compound & space group & case & observed & theory & remark & highest zone-center phonon frequency [cm-1] \\
\hline
BiMnRu2 & No. 225 & on the lattice of MnRu2Sb & - & HISS & without LO-TO splitting & 255 \\
AgLi2S4Sb & No. 121 & - & - & MACE-MPA-0 (machine-learned potential) & without LO-TO splitting & 354 \\
Bi4Se7Sn & No. 164 & on the lattice of SnBi4S7 & - & r2SCAN+rVV10 & without LO-TO splitting & 199 \\
Al6BGaN8 & No. 216 & at 3 GPa & - & PBEsol & without LO-TO splitting & 783 \\
Na2Se5 & C2/m & - & - & r2SCAN & without LO-TO splitting & 260 \\
H & Pa-3 & at 2 GPa & H2 (P63/mmc) at ambient pressure: highest zone-centre phonon 4150 cm⁻¹ (coherent Raman spectroscopy of the Q1(0) vibron) & vdW-DF & without LO-TO splitting & 4367 \\
Mg3Rh4V & No. 166 & - & - & PBEsol & without LO-TO splitting & 337 \\
AlAu3 & No. 44 & - & - & PBEsol & without LO-TO splitting & 279 \\
HfSe6SnZr & No. 149 & -1% biaxial strain in the (0001) plane & - & r2SCAN+D3(BJ) & without LO-TO splitting & 247 \\
V3Cu & Cmmm & at 20 GPa & - & PET-OMat-S (machine-learned potential) & without LO-TO splitting & 331 \\
GeSc2Se4 & No. 12 & - & - & PET-MAD-S 1.6 (machine-learned potential) & without LO-TO splitting & 275 \\
HfS4Zr & No. 10 & -3% uniaxial strain along [010] & - & r2SCAN+D3(BJ) & without LO-TO splitting & 356 \\
AuPdTi & No. 107 & -1.5% biaxial strain in the (110) plane & - & PET-OMAD-S (machine-learned potential) & without LO-TO splitting & 230 \\
IrB & P63/mmc & - & - & MACE-MPA-0 (machine-learned potential) & without LO-TO splitting & 450 \\
FeTaF6 & Fm-3m & - & - & PBEsol & without LO-TO splitting & 581 \\
B2NP & No. 122 & - & - & LDA & without LO-TO splitting & 941 \\